Simulation summary

1. GeSn5 (space group P3m1), -3% uniaxial strain along [0001]: GGA-PBEsol lattice parameter along the a axis 4.558 Å, c-axis length 10.77 Å, crystallographic density Dx 5.707 g/cm3, mean distance to the closest neighbouring atom 2.724 Å, shortest Ge nearest-neighbour distance 2.625 Å, distance from germanium to the furthest atom in its first coordination sphere 2.728 Å
2. SrAg2Si2 (space group I4/mmm), +3% biaxial strain in the (001) plane: GGA-PBEsol lattice parameter along the a axis 4.470 Å, c-axis length 10.11 Å, crystallographic density Dx 5.910 g/cm3, mean distance to the closest neighbouring atom 2.655 Å, shortest Ag nearest-neighbour distance 2.616 Å, distance from silver to the furthest atom in its first coordination sphere 2.616 Å; vs experiment: unstrained SrAg2Si2 (I4/mmm): a = 4.38, c = 10.48 Å; unstrained SrAg2Si2 (ThCr2Si2 type, I4/mmm): density = 5.94 g/cm³ (X-ray density, X-ray diffraction)